First-principles data

formula & symmetry & case & functional & remark & result & expt. \\
\hline
lithium hafnium sulfide (LiHf2S3) & Fddd & - & r²SCAN & - & volume 16.9 Å³ per atom & - \\
rhodium platinum silicide (RhPtSi2) & P2_1/m & - & r²SCAN & - & volume 14.4 Å³ per atom & - \\
Lu8Hf3Se18 & Cm & - & HSE06 & - & computed band gap 1.08 eV & - \\
SrGeTe2 & R-3m & - & r²SCAN & - & density 5.32 g/cm³; energy above competing phases 133 meV/atom; cohesive energy 3.47 eV/atom & - \\
sodium copper oxide (NaCu4O5) & P-1 & - & r²SCAN & - & shear modulus 28 GPa; Young's modulus 77 GPa & - \\
beryllium aluminum carbide (BeAl2C2) & P-4m2 & (101) surface plane & r²SCAN & may be polar & surface energy 2.16 J/m² & - \\
titanium cadmium boride (Ti3Cd2B4) & P-3m1 & - & r2SCAN+rVV10 & - & mean surface energy of the equilibrium shape 1.93 J/m²; share of the equilibrium shape on its main form of face 43 %; flatness of the equilibrium shape 2.05; elongation of the equilibrium shape 1; sphericity of the equilibrium shape 0.86; formation energy of a 5 nm particle -0.564 eV per atom & - \\
Hf-Au-In compound HfAuIn & P-62m & - & r²SCAN & - & density 13.43 g/cm³; energy above competing phases 126 meV/atom; cohesive energy 4.46 eV/atom; states at Fermi level 0.30 per eV per atom & - \\
Li2Sr3B26 & Cmmm & compare: mixture & LDA & - & volume in LDA 9.40 Å³ per atom; formation energy in LDA -0.338 eV per atom & - \\
Ga24NbB7N32 & P1 & - & r²SCAN & - & shear modulus 105 GPa; Young's modulus 266 GPa & - \\
barium strontium beryllium nitride (BaSrBe4N4) & I4/mcm & - & HSE06 & - & computed band gap 2.16 eV & - \\
indium aluminum sulfide (InAlS3) & Cc & Be-on-Al substitution (Be(Al)) & the study of a defect (r2SCAN, along one configuration coordinate) & - & room-temperature width of the acceptor's emission band 0.41 eV; defect's Huang-Rhys factor 12.8 & - \\
aluminum antimonide (Al14Sb17) & R3m & - & derived from HSE06, and from the study of doping limits (r2SCAN+rVV10, against HSE06's band edges) & - & span between the two doping limits 0.77 eV & - \\
Ti2BiO & Cmmm & - & the RPA on formation and cohesion (on r2SCAN's orbitals) & - & cohesive energy by the RPA 4.89 eV per atom & - \\
GdHg11PSe4S7 & Pc & - & HSE06 & - & computed band gap 1.08 eV & - \\
MnAl7Nb7WO32 & Pm & - & r2SCAN0 & - & energy of formation -3.02 eV per atom & - \\
β-Tl2TeO3 & - & - & r²SCAN & - & net moment 0.00 μB per atom & - \\
lanthanum ruthenium silicide (LaRuSi) & P4/nmm & - & r2SCAN+rVV10 & - & net moment 0.00 μB per atom & - \\
Ba-Al compound BaAl4 & Imma & - & r²SCAN & - & net moment 0.00 μB per atom & - \\
cobalt oxide (Co6O7) & C2/m & - & r2SCAN+U+rVV10 & - & density 5.81 g/cm³ & - \\
gallium arsenide (Ga37As34) & P3m1 & - & r2SCAN+rVV10 & - & density 5.27 g/cm³; energy above competing phases 68 meV/atom; cohesive energy 3.40 eV/atom; states at Fermi level 0.12 per eV per atom & - \\
Ni5Pd4 & C2/m & - & r²SCAN & - & energy of formation 0.03 eV per atom & - \\
TlBiS2 & R-3m & - & HSE06 & - & computed least direct gap 0.84 eV & band gap 0.4 eV \\
strontium oxide (SrO) & P6_3/mmc & - & r²SCAN & - & volume 17.2 Å³ per atom & SrO (Fm-3m): volume 14.99 Å³/atom (diffraction) \\
copper indium molybdenum oxide (CuInMo2O8) & C2/m & - & HSE06 & - & computed band gap 3.64 eV & - \\
Bi3In2Ga3O12 & Ia-3d & - & r²SCAN & - & mean surface energy of the equilibrium shape 1.12 J/m²; flatness of the equilibrium shape 1; elongation of the equilibrium shape 1; sphericity of the equilibrium shape 0.97; formation energy of a 5 nm particle -1.615 eV per atom & - \\
NbNi6Si & Pm-3m & (211) surface, no spin & GGA-PBEsol & - & surface energy 2.52 J/m² & - \\
YGeS & P4/nmm & (001) surface plane & r2SCAN+rVV10 & - & work function 5.22 eV & - \\
CsPd10Sn2Te4 & P4/mmm & - & r2SCAN+rVV10 & - & volume 23.7 Å³ per atom & - \\
SrMnSiO5 & P-1 & - & r²SCAN & - & density 4.59 g/cm³; cohesive energy 5.75 eV/atom & - \\
gallium telluride (Ga2Te3) & Imm2 & - & r2SCAN with spin-orbit coupling & - & spin splitting at the conduction edge in r2SCAN 33 meV; valley splitting of the valence edge in r2SCAN 0.000 meV & - \\
Cd5Sn3Ge2N10 & Pna21 & - & HSE06 & - & computed least direct gap 1.31 eV; computed band gap with spin-orbit coupling 1.31 eV & - \\